Calculated properties

Te (P3121, no. 152), +4.5% shear strain between [0001] and [1-100]; r2SCAN meta-GGA; energy relative to the unstrained cell: 5.710 meV/atom; shear stress: 1.145 GPa
HfV2AlIn3 (Fmm2, no. 42); LAK (remark: doubtful: it includes the strain energy of another functional's geometry); formation energy: 0.04 eV/atom
SrCaPd2Ga2 (P-3m1); r2SCAN+SOC; density of states within about 0.2 eV of the Fermi level: 0.586 states/eV per atom
CaO (P63/mmc, no. 194), +1.5% biaxial strain in the (0001) plane; DFT-LDA (remark: without LO-TO splitting); highest zone-center phonon: 530 cm-1 [experiment: unstrained CaO (Fm-3m): highest zone-centre phonon 295 cm⁻¹ (infrared dielectric response)]
RuAl3 (C2/c, no. 15); AM05; density of states within about 0.2 eV of the Fermi level: 0.695 states/eV per atom
FeIr2Al3 (P4/mmm); BLYP; magnetic moment: 0.00 μB/atom
Ta2Pd (P4/nmm, no. 129), at 2 GPa; vdW-DF-cx; density of states within about 0.2 eV of the Fermi level: 0.784 states/eV per atom
MgZn3Se4 (P-43m); r2SCAN meta-GGA; electron effective mass: 0.15 m_e
KI2 (C2/m, no. 12); DFT (PBEsol); formation energy: -1.16 eV/atom
BeCN2 (I-42d, no. 122), at 3 GPa; evGW0@PBEsol; theoretical band gap: 6.98 eV
Mn6ZnGaSn4 (P6/mmm); MACE-MPA-0 (machine-learned potential); volume: 18.3 Å³/atom
Ga2Al2In3P7 (Imm2, no. 44); GFN1-xTB (tight binding); volume: 23.5 Å³/atom
Na2SrSnCl6 (R3, no. 146); PET-OMAD-S (machine-learned potential); elastic constant C44: 9.76 GPa; Poisson's ratio (Hill average): 0.347; longitudinal speed of sound in a polycrystal: 3.407 km/s; transverse speed of sound in a polycrystal: 1.649 km/s; elastic Debye temperature: 182.1 K
BiGaO3 (Pcca, no. 54), -1.2% uniaxial strain along [001]; r2SCAN+D4; lowest optical phonon at the zone centre (negative if imaginary): 29.95 cm⁻¹; mean electronic relative permittivity: 4.814; long-wavelength refractive index (mean over directions): 2.194
ScInGaAl3P6 (P3); DFT (PBEsol); longitudinal speed of sound in a polycrystal: 6.106 km/s; transverse speed of sound in a polycrystal: 3.026 km/s; elastic Debye temperature: 360.8 K
La3SbBi2 (P-3m1); MACE-MPA-0 (machine-learned potential); lowest optical phonon at the zone centre (negative if imaginary): 59.13 cm⁻¹